Calculated properties

formula; space group; system; lab value; method; remark; result
rutile tin dioxide; -; As_O defect; -; DD-RSH-CAM; -; "shortest As–Sn separation, defect charge 0 2.38 angstrom; displacement of As from the lattice site in charge state 0 0.43 angstrom; shortest As–Sn separation, defect charge -1 2.37 angstrom; displacement of As from the lattice site in charge state -1 0.74 angstrom"
a shorted capacitor of polar (Pca21) HfO2 (001) between Zr-ended ZrN(111) electrodes; -; 8 cation planes thick, rock-salt ZrN strained to fit the film, abrupt single-domain model, polarization counted from cubic fluorite; -; r2SCAN+rVV10; "the same calculation in HSE06 missed its lab check; the electrode is strained by up to 6.9%"; "Φn (P pointing away from the interface) 1.17 eV; electron Schottky barrier height with polarization pointing toward the interface 0.63 eV; hole barrier Φh at the interface with negative bound polarization charge 3.76 eV; hole barrier Φh at the interface with positive bound polarization charge 4.30 eV"
isolated carbon adatom on an unsupported 2H-WSe2 monolayer; -; -; -; r2SCAN+rVV10 + SOC; "the same atoms are lower as another defect; such values missed their lab check"; "(1+/2+) level relative to the valence band maximum -0.46 eV; (1+/2+) level's depth below the conduction band minimum 1.88 eV; CTL (+2/+1) w.r.t. vacuum -5.55 eV; (0/1+) level relative to the valence band maximum 0.39 eV; (0/1+) level's depth below the conduction band minimum 1.02 eV; CTL (+1/0) w.r.t. vacuum -4.70 eV"
ThCr2Si2-type YIr2Si2; -; -; a = 4.048 Å (ThCr2Si2-type (low-temperature polymorph), 300 K, powder XRD); r2SCAN; -; "cell parameter a 4.063 angstrom; length of lattice vector c 9.930 angstrom"
Ge(111):H; -; "reaction Si3H8(g) + H* → Si2H5* + SiH4(g) (exchange with a surface group; the molecule's Si atom gives one of its own H atoms to the leaving group, and takes the surface's) at a surface Ge atom, 1.25 nm² cell"; -; rev-vdW-DF2//r2SCAN+rVV10; not checked against measurements; "transition-state energy relative to the adsorbed state 1.57 eV; apparent barrier referenced to separated reactants 1.27 eV; Eb,rev referenced to the adsorbed products 1.96 eV; overall energy barrier including desorption (largest rise from any state to a later one) 1.57 eV"
the reaction HCHO* → CH2* + O* on Ru(10-11); -; -; -; rev-vdW-DF2; not checked against measurements; reaction energy with each species adsorbed separately -0.91 eV
gas-phase dissociation RhCp(CO)(PH3) → RhCp(PH3) + CO; -; -; -; r2SCAN-D4//ωB97X-D3(BJ); "not checked against measurements; a ground state's spin is unsure"; BDE at 0 K 2.66 eV
polar orthorhombic (Pca21) ZrO2 with S on 3.12% of the anion sites; -; stress-free, Zr32O62S2 cell; -; r2SCAN+rVV10; not checked against measurements; calculated band gap (counting any defect levels) 2.9 eV
indium phosphide (InP); F-43m, #216; under a constant hydrostatic pressure of 8 GPa, in tension along [100], other stresses relaxed, stress and strain counted from the hydrostatic state; -; r2SCAN; "not checked against measurements; approximate; only a few wavevectors were tested"; "ideal strength (true stress, limited by elastic instability) 16.1 GPa; tensile ε_eng at instability onset 18.9 %"
dissociation of adsorbed SiCl2F into SiCl2* and F* on Si-terminated t-MoSi2(112) (tetragonal); -; -; -; rev-vdW-DF2; not checked against measurements; reaction energy with each species adsorbed separately -0.20 eV
gas-phase dissociation AlH(OiPr) → AlH + OiPr; -; -; -; ωB97M-V//ωB97X-D3(BJ); not checked against measurements; BDE at 0 K 3.31 eV
monoclinic zirconia; P21/c, #14; S_O defect, in its lowest form at each charge; -; HSEsol; not checked against measurements; "(0/2+) level relative to the valence band maximum 2.17 eV; pressure coefficient of the energy separation from the VBM up to the (+2/0) level -12 meV/GPa; pressure coefficient of the (+2/0) transition level relative to the conduction band, as depth below the CBM 18 meV/GPa"
C; Fd-3m; Al on C's site, in its lowest form at each charge; -; DD-r2SCAN; -; "lowest principal elastic dipole moment at charge 0 (positive sign: defect expands the lattice) 23.9 eV; P2 (q = 0), elastic dipole tensor eigenvalue with P1 ≤ P2 ≤ P3 (positive for expansion) 32.6 eV; largest eigenvalue of the defect force-dipole tensor at charge 0 (positive when the defect expands the lattice) 32.6 eV"
cubic YSn3; -; r2SCAN structure; -; LAK; -; ρ₀λ product (constant mean free path approximation) 8.95 ×10⁻¹⁶ Ω m²
gallium nitride (GaN); -; As_Ga defect, net spin 0 μB at charge +2 and 1 μB at charge +1; -; DD-r2SCAN; one charge is never the lowest (negative U); "(1+/2+) level relative to the valence band maximum 3.17 eV; (1+/2+) level's depth below the conduction band minimum 0.52 eV"
zinc oxide (ZnO); -; H_O defect, charge +1, no free-carrier scattering, 1e20 defects/cm³; -; HSE06 (partly with r2SCAN force constants) + T-matrix and Boltzmann transport; "the same calculation in r2SCAN missed its lab check on dopants that give free carriers; the defect's scattering is probably a little low; rough, as an atom is too loosely held to be harmonic"; "in-plane (⊥ c) lattice thermal conductivity at room temperature 29.0 W/(m K); κL ∥ c at room temperature 28.8 W/(m K)"
subsurface H migration toward the (110) surface of W; -; 1.8 H atoms/nm², from its most stable site 2.15 to 4.3 Å deep to that up to 2.15 Å deep, no tunneling; -; BEEF-vdW + harmonic transition-state theory on rescaled rev-vdW-DF2 geometries and vibrations; -; "lg(k/s⁻¹) at 200 °C 8.9; lg(k/s⁻¹) at 300 °C 9.7; lg(k/s⁻¹) at 400 °C 10.2"
CH3CH(C)NC(CH3)NCH(CH)CH3* fragmentation step giving CH3CH(CH)NC(CH3)N* + CH3CHC* on an Co(0001) slab; -; -; -; harmonic transition-state theory on rev-vdW-DF2; this method missed its lab check on barriers; "base-10 logarithm of the forward reaction rate constant in s⁻¹ at 200 °C 7.8; base-10 logarithm of the forward reaction rate constant in s⁻¹ at 300 °C 8.8; base-10 logarithm of the forward reaction rate constant in s⁻¹ at 400 °C 9.5; 300 °C reverse rate constant per site at unit coverages, log10(k/s⁻¹) 2.6"
zirconium diboride (ZrB2); P6/mmm, #191; solute Co atoms, rich limits set by the pure elements or spontaneous vacancies, ignoring other compounds; -; PBEsol on r2SCAN geometries; "not checked against measurements; may not be converged with the cell's size; this route is in doubt"; "Zr-rich equilibrium activation enthalpy of interstitial diffusion, with its most stable site as the zero of energy 6.32 eV; B-rich equilibrium activation enthalpy of interstitial diffusion, with its most stable site as the zero of energy 5.91 eV"
ditantalum nitride (Ta2N); P-31m, #162; Co diffusion via vacancies, on Ta's site, paired with a vacancy of Ta; -; optB86b-vdW on r2SCAN geometries; "not checked against measurements; a lower path may be missing; activation energies built on it missed their lab check"; "Em in the (001) plane 3.07 eV; upper bound on the 3D migration barrier 3.12 eV; energy of the highest solute–vacancy exchange transition state above the lowest-energy solute–vacancy pair 1.76 eV"
the gas-phase reaction Y(dmap)3 → Y(dmap)2 + dmap; -; dmap: 1-dimethylamino-2-propoxo; -; PBE0-D3(BJ); -; "reactant Y-O distance to the leaving group 2.124 angstrom; reactant Y-N distance to the leaving group 2.670 angstrom; total Wiberg-Mayer bond order to the leaving ligand 0.90; total Bader charge of the departing ligand in the reactant complex -0.75 e; electronic dissociation energy to unrelaxed fragments 558 kJ/mol"
cyclo[C(O)CCHCH2CCHCHCH2]* + O* → cyclo[C(O)CCHCHCCHCHCH2]* + OH* on Rh(211); -; -; -; optB88-vdW//rev-vdW-DF2; not checked against measurements; reaction energy with each species adsorbed separately -0.32 eV
CH3 adsorbed on Si-terminated ZrSi2(021) (axes c < a < b); -; -; -; rev-vdW-DF2; this method missed its lab check; "ΔE_ads (negative for stable adsorption) -2.82 eV; formation energy w.r.t. CH4(g) + H2(g) -0.36 eV"
zinc-blende BP; F-43m; Ta on B's site, charge +2, Ta relaxed off the site, no free-carrier scattering, 1e20 defects/cm³; -; PBEsol (partly with r2SCAN force constants) + T-matrix and Boltzmann transport; "the same calculation in r2SCAN missed its lab check on dopants that give free carriers; from a small supercell, whose images affect the defect strongly"; "average mass-only phonon-defect scattering rate at 1.5 THz 1.6 ns⁻¹; average mass-only phonon-defect scattering rate at 2 THz 7.5 ns⁻¹; average mass-only phonon-defect scattering rate at 3 THz 200 ns⁻¹; average mass-only phonon-defect scattering rate at 4 THz 500 ns⁻¹; average mass-only phonon-defect scattering rate at 6 THz 67 ns⁻¹; average mass-only phonon-defect scattering rate at 8 THz 66 ns⁻¹"
decomposition of adsorbed CHNH to adsorbed CH and NH over the Mo/N-terminated (001) surface of β-Mo2N; -; -; -; rev-vdW-DF2; this method missed its lab check; activation energy (Ea) relative to the adsorbed reactant state 1.71 eV
Ti-doped t-HfO2 (P42/nmc, 3.12% Ti on cation sites); -; stress-free, one quasi-random Hf31TiO64 cell; -; HSE06 on r2SCAN+rVV10 geometries; the same calculation in r2SCAN+rVV10 missed its lab check; total energy relative to the ferroelectric orthorhombic phase (Pca21) 66.6 meV per formula unit
the reaction AlHF* → AlF* + H* on Al-terminated Al3Ti(110); -; -; -; RPBE//rev-vdW-DF2; this method puts whole depositions too far uphill; reaction energy with each species adsorbed separately 0.13 eV
CH3(a) → CH2(a) + H(a) step on the C49-TiSi2(021) slab terminated by Si (bulk cell with a < c < b); -; -; -; optB88-vdW//rev-vdW-DF2; not checked against measurements; reaction energy with each species adsorbed separately 0.41 eV
surface decomposition of CH2CH* to CH2C* + H* on the Si termination of NiSi2(111); -; -; -; rev-vdW-DF2; not checked against measurements; reaction energy with each species adsorbed separately 0.57 eV
Al3Ni; Pnma; jump of one host Al atom into a neighboring Al vacancy, 2.73 Å jump with fractional vector 0.16, 0.11, 0.5, from the 8d Al site to an equivalent one; -; LAK + a wind-force scattering model; "the same calculation in r2SCAN missed its lab check; the calculated sign isn't robust; its sign is often wrong in transition metals"; K (= Z*w·ρ, j ∥ jump direction, negative along the electron flow) -18 μΩ·cm
Hf0.5Zr0.5O2 (monoclinic, P21/c); -; clamped to the polar phase's (111) plane at +3% biaxial strain, in its own lowest orientation, one quasi-random Hf16Zr16O64 cell; -; r2SCAN+rVV10; -; "mass density ρ 8.155 g/cm3; effective IR-active phonon frequency 336 cm⁻¹"
SiO2 (amorphous, surface OH: 4.1 nm⁻²); -; "band of the Si-O stretch of OH bonded to Mo and Si (mixed with the motion of the slab's own bonds; one mode per cell) at the reacting site before the step O-H* + O-MoCl4* → (O)2MoCl3* + HCl (earlier: MoCl5 binds at O-H and loses Cl as HCl), 1.5 nm² cell"; -; r2SCAN+rVV10; "one small patch, and a learned potential made the glass; less sure, as it couples to atoms that were held"; band composition (share of the assigned motion) 46 %